1. bcc W, substitutional Sb atom, 1/32 substitution: AM05 mean density of states in a window of roughly ±0.4 eV centred on EF 0.496 states/eV per atom
2. Sn₂Ga₃RhY₃, (101̄0)-cut slab, ca. 12 Å thick, in the ordered crystal's own setting, outermost Sn sites occupied by Si: optB86b-vdW calculated bandgap 0.0 eV
3. SnO₂ (space group #194): HSE06 hybrid DFT effective mass of electrons 0.30 mₑ [experiment: SnO2 (P42/mnm): electron mass 0.3 m_e (density-of-states)]
4. Li4Mg2SiGe (space group Cmm2), neutral F interstitial, 32-atom cell, from the pure elements: SevenNet-l3i5 (machine-learned potential) defect formation enthalpy ΔHf -3.9 eV
5. Nb₂CuSe₆, S on the Se site (site 2 of 3) in a sheet, 1/18 substitution: r2SCAN meta-GGA (remark: doubtful) E_vac − EF 5.2 eV
6. Sc6Rh5Ge (space group Immm), (001) surface, 6.8 Å film: r2SCAN+rVV10 surface energy 1.9 J/m2
7. AlKSiO₄ (space group #82), neutral Al vacancy, supercell of 28 atoms: r2SCAN meta-GGA average outward breathing displacement of the defect's nearest neighbours 0.317 angstrom, greatest distance moved by any host atom 0.490 angstrom
8. ZnHfMg, (100)-cut slab, ≈8 Å thick, Mg → In substitution at the outermost Mg sites: GGA-PBEsol calculated bandgap 0.0 eV
9. wolframite-type MoNiO₄(001) slab, 4.9 Å thick film: PBEsol+DMFT (remark: not the ground state) largest lasting magnetic moment of any d shell in the paramagnetic regime 1.833 μB, maximum instantaneous local moment of a d shell 1.890 μB
10. KIO₂F₂(100) slab (space group #29), 8.3 Å thick film: r2SCAN+D4 electron affinity (EA) 2.2 eV
11. D019 Co₃Mo, Ga on the Co site, 1/18 substitution: PET-OMat-S (machine-learned potential) substitution energy E_sub 0.2 eV
12. SnS (space group Cmc21), sheet, 2 layers: HISS calculated Eg (direct) 2.328 eV [experiment: bulk SnS (orthorhombic puckered-layer (Pmcn), Pnma): smallest direct gap 1.28 eV (300 K, polarized reflection/transmission)]
13. SrSiSO2 (space group P4/mmm): GGA-PBEsol (remark: doubtful: the cell and its end members may not have kept one structure) ΔH_mix relative to SrSiO₃ (Pm3̄m) and SrSiS₃ (Pm3̄m) 340.9 meV atom⁻¹
14. Ba2LiCuAs2 (space group Amm2): GGA-PBEsol V/N 30 Å3/atom
15. TaAlMg₄O₈ (space group #216), Mo on the Ta site, 1/4 substitution: MS-B86bl total spin magnetic moment of the cell 0.998 μB, largest local spin magnetic moment μ_spin 0.797 μB
16. KInTe2 (space group I4/mcm): vdW-DF3-opt1 heat of formation -0.7 eV per atom